First-principles data

Compound, Symmetry, System, Theory, Remark, Result, observed
Zn2Ca, "Imma, orthorhombic", -, RPBE, -, isotropic shear modulus 21.5 GPa; aggregate Young's modulus 54.4 GPa; ν (polycrystalline) 0.264; elastic stiffness c11 86.9 GPa; elastic stiffness c12 12.2 GPa; elastic stiffness c13 30.0 GPa, -
spinel-type potassium tetracyanozincate, -, -, revPBE, -, elastic stiffness c33 20.9 GPa; elastic stiffness c44 4.3 GPa; elastic stiffness c66 4.3 GPa, -
rock-salt NaBr, Fm-3m, -, HSEsol, without LO-TO splitting, highest phonon wavenumber at q = 0 (without LO–TO splitting) 137 1/cm, "NaBr (Fm-3m): highest zone-centre phonon 135 cm⁻¹ (film, far-infrared transmission)"
ErBiW2O9, Pnma, -, RPBE, 4f levels left out, theoretical smallest valence-to-conduction band separation at the same k-point 3.13 eV, -
perovskite KCuF3, I4/mcm, -, HSE06+D3, -, highest Γ phonon frequency (with NAC) 565 1/cm, -
LiZnP, F-43m, -, B3LYP, -, formation energy from the elements -0.71 eV/atom, -
cubic perovskite potassium manganese fluoride, -, -, r²SCAN+rVV10, -, cell length a 4.167 Å, "a = 4.189 Å (cubic perovskite, 298 K)"
marcasite-type ruthenium diphosphide, -, -, AM05, -, cell length a 5.097 Å; lattice constant b 5.858 Å; unit-cell parameter c 2.850 Å, "a = 5.117, b = 5.891, c = 2.871 Å (diffraction, on the paper's own axes)"
In2Eu3P4, "Pnnm, orthorhombic", -, r²SCAN+rVV10, -, cohesive energy E_coh 4.02 eV/atom, -
zinc-blende BeSe, F-43m, -, rev-vdW-DF2, -, average volume per atom 17.2 Å3/atom, -
C14 Ru2Gd, -, -, LAK, -, spin contribution to the Gd magnetic moment 7.33 μB; spin contribution to the Ru magnetic moment 1.27 μB, -
eulytite-type bismuth germanate, -, -, rVV10, -, elastic stiffness c33 118 GPa; elastic stiffness c44 38.6 GPa; elastic stiffness c66 38.6 GPa, "C44 43.6 GPa (single crystal, 298 K)"
Heusler GaVCo2, -, -, B3LYP, -, spin contribution to the Co magnetic moment 1.38 μB; spin contribution to the V magnetic moment 0.44 μB, -
uranium dioxide, "Fm-3m, cubic", -, PBE0, -, theoretical energy band gap 3.25 eV, "band gap 2.1 eV (fluorite (cubic), single crystal, spectroscopic ellipsometry)"
WAl6Ca4O16, "I-43m, cubic", -, r²SCANh, -, theoretical smallest valence-to-conduction band separation at the same k-point 5.31 eV, -
HgCl2, Pnma, -, LAK, -, cell length a 12.820 Å; lattice constant b 6.003 Å; unit-cell parameter c 4.383 Å, "a = 12.735, b = 5.963, c = 4.325 Å (diffraction, on the paper's own axes)"
cubic cadmium sulfide, "F-43m, cubic", -, revPBE, -, isotropic shear modulus 17.5 GPa; aggregate Young's modulus 46.9 GPa; ν (polycrystalline) 0.339; elastic stiffness c11 62.0 GPa; elastic stiffness c12 42.0 GPa; elastic stiffness c13 42.0 GPa, "CdS (hexagonal, P63mc): shear modulus 15 GPa (polycrystal, 293 K), Young's modulus 42 GPa (293 K, polycrystal average from single-crystal data), Poisson's ratio 0.38 (polycrystal, 293 K)"
TlBiS2, R-3m, -, HSE06+D3, -, average volume per atom 25.8 Å3/atom, "volume 26.59 Å³/atom (295 K, diffraction)"
wurtzite magnesium telluride, -, -, r²SCAN+rVV10, -, cell length a 4.559 Å; unit-cell parameter c 7.426 Å, "a = 4.54, c = 7.39 Å (wurtzite, 298 K)"
CeOs4P12, Im-3, -, r²SCAN+D4, -, spin contribution to the Ce magnetic moment 0.54 μB, -
Rh3Ce, "Pm-3m, cubic", -, optB86b-vdW, -, net magnetization 0.00 Bohr magnetons per atom, -
half-Heusler SnCoTi, -, single point on the r2SCAN geometry, RPA, "from hcp Ti, ferromagnetic hcp Co and white Sn", formation energy from the elements -0.32 eV/atom, -
W2YbLiO8, "P2/c, monoclinic", -, DFT (PBEsol), -, formation energy from the elements -2.45 eV/atom, -
covellite copper(II) sulfide, -, -, hybrid DFT (HSE06), "the same as without the splitting, since it is a metal in HSE06", highest Γ phonon frequency (with NAC) 511 1/cm, -